DFT results

monoclinic SnSiO4 [C2, no. 5] | HSEsol | calculated smallest direct gap 4.458 eV
cubic NiHfSi (110) surface [F-43m, no. 216], slab thickness = 8.1 Å | PBEsol | electron affinity 3.94 eV
monoclinic Al2GaScN4 [Pm, no. 6], Cd-for-Al substitution (Cd_Al) (site 2 of 2), 1 out of 8 | mBJ | net spin moment of the cell 1 μB | largest spin moment on one atom 0.370 μB
tetragonal Nb2Sc2SrBa3O12 [P4mm, no. 99] | LDA (remark: doubtful: it includes the strain energy of another functional's geometry) | formation energy -3.41 eV per atom
2H-InAs (10-10) surface, slab thickness = 14.9 Å | PBEsol | surface energy 0.47 J/m² [measured: InAs (F-43m): surface energy 0.43 J/m² (single crystal, (110) face, indentation)]
rhombohedral TiZnSb2 [R3m, no. 160], two-dimensional (2D) nanosheet, 2 layers thick | LDA (remark: doubtful: the gap is so narrow that the bands may be crossed or inverted) | calculated smallest direct gap 0.633 eV
trigonal Fe2Mn [P-3m1, no. 164] | PBE | formation energy 0.07 eV per atom
trigonal WTaS2Se2 [P3m1, no. 156] | r2SCAN+rVV10 | density of states within about 0.4 eV of the Fermi level 0.335 states/eV per atom
stishovite (SiO2), (100) slab, slab thickness = 8.5 Å | SevenNet-l3i5 (machine-learned potential) | surface energy 1.03 J/m² [measured: SiO2 (amorphous): mean surface energy 0.259 J/m² (296 K, surface enthalpy, dried precipitated silica gel, heat of solution calorimetry)]
δ-WC (11-20) surface, slab thickness = 10.2 Å | PBE | work function 4.65 eV [measured: WC (P-6m2): work function 3.6 eV (Richardson constant 2.7 A/cm2K2)]
monoclinic NbYO4 (100) surface [P21, no. 4], slab thickness = 5.1 Å | PBE | calculated smallest direct gap 2.900 eV [measured: NbYO4 (C2/c): optical gap 4.4 eV (at an unstated temperature, from Tauc plots of transmittance, on a single crystal)]
spinel MgRh2O4 [Fd-3m], Au substituting for Mg, 1 in 8 | r2SCAN (remark: doubtful) | net spin moment of the cell 1 μB
monoclinic Mo3ZrSe3Te5 [Pm, no. 6], two-dimensional (2D) nanosheet, 1 layer thick | vdW-DF-C09 | density of states within about 0.2 eV of the Fermi level 0.523 states/eV per atom
wurtzite MgSe (10-10) surface [P63mc, no. 186], slab thickness = 14.6 Å | PBEsol | surface energy 0.47 J/m²
trigonal MoTaN2 (10-10) surface [P-3m1, no. 164], slab thickness = 9.9 Å | PBEsol | work function 4.32 eV
TiSnS3Se [P3m1], neutral Ti-on-Sn antisite, under +1.6% of biaxial strain in the (0001) plane, 24-atom cell | PBE+D3(BJ) | mean outward shift of the defect site's first shell of neighbours -0.100 Å | largest shift of a host atom 0.135 Å
hexagonal Si2CGe (10-10) surface [P63mc, no. 186], slab thickness = 5.9 Å | PBE+D3(BJ) (remark: doubtful: it includes the strain energy of another functional's geometry) | surface energy 0.99 J/m²
monoclinic GeSi2N4 (010) surface [P21/m, no. 11], slab thickness = 4.4 Å | HSE06@PBE | ionization potential 6.77 eV
orthorhombic PdSeS (100) surface [Pca21, no. 29], slab thickness = 5.8 Å | PBEsol | surface energy 0.42 J/m²
Ga3AsSb2 [I-4m2], neutral As-on-Sb antisite, 30-atom cell | PBE | calculated gap between filled and empty levels 0.000 eV
cubic H4NBr (110) surface [P-43m, no. 215], slab thickness = 5.6 Å | TPSS (remark: doubtful: it includes the strain energy of another functional's geometry) | surface energy 0.13 J/m²
cubic Al4SbAs3 [P-43m, no. 215] | PET-MAD-S 1.6 (machine-learned potential) | formation energy -0.50 eV per atom
tetragonal TiSb2 [I4/mcm, no. 140] | PBE | formation energy -0.39 eV per atom
ilmenite-type MgGeO3 (11-20) surface [R-3, no. 148], slab thickness = 9.9 Å | rigid-ion Morse (force field) | surface energy 1.92 J/m²